First-principles data

GGA-PBEsol predicts that Fe substituting for Ga (site 1 of 3) in Ga7AlAs8 in Fmm2 (1 in 21) (remark: doubtful: the moment doesn't fit the electron count, so bands are partly filled on this k-mesh) has a calculated widest band gap in the vicinity of the Fermi level of 0.349 eV and a calculated energy gap between occupied and unoccupied states of 0.000 eV. HSE06 hybrid DFT predicts that V_Cs (q = 0) (7-fold site) in Cs₂Se₂O₅ in P1 (calculated in a cell of 27 atoms) has a calculated widest band gap in the vicinity of the Fermi level of 4.273 eV, a calculated energy gap between occupied and unoccupied states of 0.176 eV, a net spin magnetisation per cell of 1 μ_B and a maximum atom-resolved spin moment of 0.202 μ_B. HSE06 hybrid DFT predicts that H substituting for O (site 1 of 7) in Ba3V4O13 in C2/c (1 in 26) has a calculated widest band gap in the vicinity of the Fermi level of 2.475 eV, a calculated energy gap between occupied and unoccupied states of 2.018 eV, a net spin magnetisation per cell of 1 μ_B and a maximum atom-resolved spin moment of 0.387 μ_B. DD-r2SCANH gives Lu substituting for Sc (site 1 of 2) in YSc4In2N7 in C2/m (8.33% Lu) a calculated widest band gap in the vicinity of the Fermi level of 2.025 eV and a calculated energy gap between occupied and unoccupied states of 2.025 eV. DSH predicts that Bi substituting for Si in Cu2CdSiSe2Te2 in C2 (1 in 5) has a calculated widest band gap in the vicinity of the Fermi level of 0.798 eV and a maximum atom-resolved spin moment of 0.160 μ_B. TASK gives V_S (q = 0) (4-fold site) in Cd₃ZnS₂Se₂ in Amm2 (calculated in a cell of 32 atoms) a calculated widest band gap in the vicinity of the Fermi level of 1.278 eV and a calculated energy gap between occupied and unoccupied states of 1.278 eV. SOGGA predicts that Bi_Zn in Ca₅ZnO₆ in C2/m (on 1 of 4 sublattice sites) has a calculated widest band gap in the vicinity of the Fermi level of 2.787 eV and a calculated energy gap between occupied and unoccupied states of 0.000 eV. DD-RSH-CAM gives F_O (6-fold site) in Na₄NpO₅ in I4/m (on 1 of 15 sublattice sites) (remark: doubtful) a calculated widest band gap in the vicinity of the Fermi level of 3.696 eV. TPSSh gives Ga_Al (6-fold site) in sillimanite (Al₂SiO₅) (on 1 of 8 sublattice sites) a calculated widest band gap in the vicinity of the Fermi level of 6.096 eV and a calculated energy gap between occupied and unoccupied states of 6.096 eV. Experiment gives undoped Al2SiO5 (Pnma) a band gap of 9.1 eV (single crystal, XPS valence edge plus core-level electron energy loss onset). HSE06 hybrid DFT predicts that Zn₃Se₂Te in P3m1 has a calculated widest band gap in the vicinity of the Fermi level of 1.433 eV and a calculated energy gap between occupied and unoccupied states of 1.433 eV. HSE06 hybrid DFT gives orthorhombic SiS₂ a calculated widest band gap in the vicinity of the Fermi level of 3.696 eV and a calculated energy gap between occupied and unoccupied states of 3.696 eV. DD-RSH-CAM gives ordered Ga₀.₇₅Al₀.₂₅Sb in P4̄m2 a calculated widest band gap in the vicinity of the Fermi level of 0.936 eV and a calculated energy gap between occupied and unoccupied states of 0.936 eV. HISS gives Oᵢ (q = 0) in LaBSiO₅ stillwellite in P3₁ (calculated in a cell of 24 atoms) a calculated widest band gap in the vicinity of the Fermi level of 7.269 eV and a calculated energy gap between occupied and unoccupied states of 7.269 eV. vdW-DF-cx predicts that Ba₂HfTe₄ in P2₁/m has a calculated widest band gap in the vicinity of the Fermi level of 1.512 eV and a calculated energy gap between occupied and unoccupied states of 1.512 eV. HSE06 hybrid DFT gives WN₂ in Fd3̄m a calculated widest band gap in the vicinity of the Fermi level of 1.400 eV and a calculated energy gap between occupied and unoccupied states of 1.400 eV. r2SCAN0 predicts that P_Sb (next to 4 Ga) in InGa₄As₂Sb₃ in Cm (on 1 of 9 sublattice sites) has a calculated widest band gap in the vicinity of the Fermi level of 1.375 eV and a calculated energy gap between occupied and unoccupied states of 1.375 eV. HSE06 hybrid DFT predicts that Bi_Cd in ordered Cd₀.₂₅Hg₀.₇₅S in Pmn2₁ (on 1 of 4 sublattice sites) has a calculated widest band gap in the vicinity of the Fermi level of 1.149 eV and a calculated energy gap between occupied and unoccupied states of 0.000 eV. r2SCAN0 gives Rb₂NiCl₅ in I4mm a calculated widest band gap in the vicinity of the Fermi level of 2.149 eV, a calculated energy gap between occupied and unoccupied states of 2.149 eV and a maximum atom-resolved spin moment of 1.198 μ_B. GW (G0W0@HSE06) predicts that BaMgBiH in P3m1 has a calculated widest band gap in the vicinity of the Fermi level of 2.317 eV and a calculated energy gap between occupied and unoccupied states of 2.317 eV. GGA-PBEsol gives Cd_Zn in stannite CuZn₂InS₄ in I4̄2m (x_Cd = 10%) a calculated widest band gap in the vicinity of the Fermi level of 0.725 eV and a calculated energy gap between occupied and unoccupied states of 0.725 eV. B3LYP gives Cl_O (2-fold site) in NaCdVO₄ in Cmcm (on 1 of 16 sublattice sites) a calculated widest band gap in the vicinity of the Fermi level of 2.932 eV, a calculated energy gap between occupied and unoccupied states of 2.932 eV, a net spin magnetisation per cell of 1 μ_B and a maximum atom-resolved spin moment of 0.897 μ_B. HSE06 hybrid DFT gives WO₃ in P4̄2₁m a calculated widest band gap in the vicinity of the Fermi level of 2.460 eV and a calculated energy gap between occupied and unoccupied states of 2.460 eV. Experimentally, WO3 (phase not stated) has a band gap of 2.8 eV (indirect, approximate). DFT-LDA predicts that Vac_V (q = 0) in Sc₂TiVO₆ in R3 (calculated in a cell of 40 atoms) (remark: not the ground state) has a calculated widest band gap in the vicinity of the Fermi level of 2.304 eV and a calculated energy gap between occupied and unoccupied states of 0.000 eV. vdW-DF3-opt2 predicts that a neutral I vacancy in CdSbSe2I in C2/m (30-atom cell) has a calculated widest band gap in the vicinity of the Fermi level of 0.984 eV and a calculated energy gap between occupied and unoccupied states of 0.000 eV. HSE06 hybrid DFT gives Te_P (next to 2 Al and 2 B) in GaAl₃B₂P₆ in C2 (on 1 of 18 sublattice sites) a calculated widest band gap in the vicinity of the Fermi level of 1.244 eV and a calculated energy gap between occupied and unoccupied states of 0.000 eV. PBEsol+U predicts that scheelite-type BaMoO4 in I41/a has a calculated widest band gap in the vicinity of the Fermi level of 4.442 eV and a calculated energy gap between occupied and unoccupied states of 4.442 eV. In experiments on it, the optical gap is 4.47 eV (scheelite, powder, ball-milled 30 min at 850 rpm, crystallite size 27 nm, UV-Vis absorption). HSE06 hybrid DFT predicts that Bi_Mo in MoO₃-II in P2₁/m (x_Bi = 25%) has a calculated widest band gap in the vicinity of the Fermi level of 2.560 eV, a calculated energy gap between occupied and unoccupied states of 2.560 eV and a net spin magnetisation per cell of 1 μ_B. Experimentally, undoped MoO3 (Pnma) has an optical gap of 3.05 eV. TASK predicts that Cs_Rb (site 2 of 2) in Rb₂ThSnS₄ in P2/m (on 1 of 8 sublattice sites) has a calculated widest band gap in the vicinity of the Fermi level of 2.565 eV and a calculated energy gap between occupied and unoccupied states of 2.565 eV. DD-r2SCANH predicts that Br_Cl in NbSe₂ICl in P1̄ (on 1 of 6 sublattice sites) has a calculated widest band gap in the vicinity of the Fermi level of 2.113 eV and a calculated energy gap between occupied and unoccupied states of 2.113 eV. HSE06 hybrid DFT predicts that P_Co (q = 0) in LiCoPO₄ in C2/c (calculated in a cell of 42 atoms) (remark: doubtful) has a calculated widest band gap in the vicinity of the Fermi level of 1.584 eV. Measurements on undoped LiCoPO4 (Pnma) find an optical gap of 4.6 eV (powder, main absorption edge in diffuse reflectance). DFT-LDA predicts that Bi substituting for Se (site 1 of 3) in Mg2Cd3Se5 in I-4m2 (1 in 25) has a calculated widest band gap in the vicinity of the Fermi level of 0.488 eV and a calculated energy gap between occupied and unoccupied states of 0.000 eV. GW (G0W0@PBEsol) gives scheelite-type HfGeO₄ a calculated widest band gap in the vicinity of the Fermi level of 6.326 eV and a calculated energy gap between occupied and unoccupied states of 6.326 eV.